GGA-PBEsol run on ordered Sn0.25Ge0.25Si0.5O2 [Pmmm, No. 47], (001) biaxial strain, ε = +1% finished: harmonic mean of the directional hole effective masses = 1.446 m_e, E(ε) − E(0) = 3.691 meV atom⁻¹, average in-plane normal stress (+ tensile, − compressive) = 6.673 GPa
DFT-LDA run on Zr3S5Se [P3m1, No. 156] finished: theoretical minimum direct energy gap = 0.920 eV
GGA-PBEsol run on ZnAg2Sn [Fm-3m, No. 225] finished: atomic volume = 18.2 Å³/atom
DFT-LDA run on wurtzite ZnS [P63mc] (remark: without LO-TO splitting) finished: highest phonon wavenumber at q = 0 (without LO–TO splitting) = 352 cm⁻¹; vs measured: ZnS (F-43m): highest zone-centre phonon = 277.5 cm⁻¹ (16 K, Raman scattering)
r²SCAN run on HfCoNi2Si4 [Pm, No. 6], under an applied pressure of 20 GPa finished: DOS within ~0.2 eV of EF = 0.383 states/eV per atom
PBE+D3(BJ) run on TiS2 [P-3m1, No. 164], (0001) biaxial strain, ε = +1.5% finished: mean carrier speed at the Fermi energy = 2.997 10⁵ m/s, E(ε) − E(0) = 3.733 meV atom⁻¹, average in-plane normal stress (+ tensile, − compressive) = 2.447 GPa
DFT-LDA run on RuAl [P-6m2, No. 187], in the unit cell of CoAl finished: DOS within ~0.2 eV of EF = 0.480 states/eV per atom, mean carrier speed at the Fermi energy = 6.650 10⁵ m/s
GGA-PBE run on V5Cd2C3 [R-3m, No. 166] finished: theoretical k-mesh bandgap (can be wider than the actual bandgap, values under 0.1 eV given as 0) = 0.00 eV